GGA-PBE gives Nb3ZrO8 (I-42m, No. 121) (under biaxial strain of -1.5% in the (110) plane) (remark: doubtful) a density of states within about 0.4 eV of the Fermi level of 0.790 states/eV per atom.
MACE-MPA-0 (machine-learned potential) predicts that Mn3Fe3Sn2 (P-6m2, No. 187) (under biaxial strain of -3% in the (0001) plane) has an energy relative to the unstrained cell of 18.42 meV/atom and a mean in-plane stress, positive in tension of -7.419 GPa.
GGA-PBE predicts that ordered In0.5Sc0.5N (I-42d, No. 122) has a hole mass (harmonic mean over directions) of 1.691 m_e.
GGA-PBEsol gives InY2AlN4 (P3m1) (-1% biaxial strain in the (0001) plane) a mean electron mass of 0.18 electron masses.
GGA-PBE gives TiTaCo6 (P4/mmm) a density of states within about 0.2 eV of the Fermi level of 1.207 states/eV per atom.
PW91 predicts that half-Heusler lithium zinc nitride (under biaxial strain of +1.6% in the (110) plane) (remark: without LO-TO splitting) has a top optical phonon of 461 cm⁻¹.
GGA-PBE gives TiSiC2 (R3m) a volume of 12 Å³ per atom.
WC predicts that SnSi4C3Ge2 (R3m, No. 160) has a density of states within about 0.2 eV of the Fermi level of 0.124 states/eV per atom.
In the lab, unstrained WN (P-6m2) shows a volume of 10.23 Å³/atom (diffraction). GGA-PBEsol predicts that δ-tungsten mononitride (P-6m2, No. 187) (under biaxial strain of +2% in the (0001) plane) has a volume of 10 Å³ per atom.
r²SCAN predicts that RhCo (Pm-3m, No. 221) has a net moment of 1.7 μB per atom.
PET-MAD-S 1.6 (machine-learned potential) gives SrAgBi (P63/mmc, No. 194) (under +1.12% shear between [11-20] and [0001]) an energy relative to the unstrained cell of 0.274 meV/atom and a shear stress of 0.244 GPa.
In the lab, unstrained BN (P-6m2) shows an optical gap of 6.04 eV (deep-UV cryogenic micro-photoluminescence of the exciton). GW (G₀W₀@PBE) predicts that BN (boron nitride) (P-6m2, No. 187) ([11-20] axis strained uniaxially by -0.5%) has a theoretical band gap of 5.8 eV.
CHGNet 0.3.0 (machine-learned potential) gives AgSbSn2O6 (R3, No. 146) (remark: without LO-TO splitting) a top optical phonon of 579 cm⁻¹.
PBE+U predicts that KFeZn3F9 (P-6c2) has a volume of 18 Å³ per atom.
MACE-MPA-0 (machine-learned potential) predicts that Fe2Co2PtNi (Amm2, No. 38) (under biaxial strain of +2% in the (001) plane) has an energy relative to the unstrained cell of 3.099 meV/atom and a mean in-plane stress, positive in tension of 2.147 GPa.
LAK gives V3Se4 (C2/m) (spins ferromagnetic) a net moment of 0.3 μB per atom.